| compound | symmetry | case | method | result | measured |
|---|---|---|---|---|---|
| IrRh2Al3 | P-3m1, #164 | - | PBE | E_f -1.04 eV/atom | - |
| NbNO | I4_1md, #109 | - | PET-MAD-S 1.6+D3(BJ) (machine-learned potential) | atomic volume 12.9 Å³/atom | NbNO (P21/c): volume = 10.65 Å³/atom (diffraction) |
| Nb2CP | P6_3/mmc, #194 | (11-20)-oriented surface, film thickness 6.5 Å | PBEsol | specific surface energy 2.75 J m⁻² | - |
| GeSSe | - | neutral Se vacancy in a sheet, under -1% of biaxial strain in its plane, 36-atom cell | LDA | largest local magnetic moment (spin contribution) 0.000 Bohr magnetons | - |